CrTaS4 in P-6m2, at 0.5 GPa
functional: DFT (PBEsol)
D(E) averaged from about 0.2 eV below to about 0.2 eV above E$_{F}$: 0.436 states/eV per atom

Si3Ge2Sn in P3m1, +0.75% uniaxial strain along [1-100]
functional: HSE06 hybrid DFT
calculated smallest direct gap: 0.205 eV

In$_{3}$GaAl$_{2}$N$_{6}$ in No. 156, under uniaxial strain of +0.8% in the [11-20] direction
functional: DFT (PBE)
mean transverse normal strain: -0.214 %

Sn$_{3}$SeTe$_{2}$ in No. 164, lattice fixed to that of Pb$_{3}$SeTe$_{2}$
functional: DFT (PBE)
remark: doubtful: the gap is so narrow that the bands may be crossed or inverted
calculated bandgap: 0.09 eV

Al4Se3S in P3m1
functional: PBE+D3(BJ)
conduction-band effective mass: 0.76 m_e

4H-carborundum, +2% (11-20) biaxial strain, out-of-plane dimension fixed
functional: MACE-MPA-0 (machine-learned potential)
E(ε) − E(0): 14.25 meV atom⁻¹
average in-plane stress (tensile positive): 10.39 GPa

EuMg2Bi2 in P-3m1, +1.6% biaxial strain in the (0001) plane
functional: DFT (PBEsol)
a: 4.842 angstrom
unit-cell edge length c: 7.547 angstrom
mass density: 6.703 g cm⁻³
⟨d$_{NN}$⟩: 3.027 angstrom
distance from bismuth to the closest atom in its first coordination shell: 2.950 angstrom
d$_{max}$ from Bi to its first coordination shell: 3.336 angstrom
measured: unstrained EuMg2Bi2 (P-3m1): a = 4.772, c = 7.837 Å (173 K, diffraction)

ScCdInO$_{4}$ in No. 74, under uniaxial strain of +3% in the [100] direction
functional: DFT-LDA
hole effective mass m$_{h}$* harmonically averaged over directions: 1.880 m_e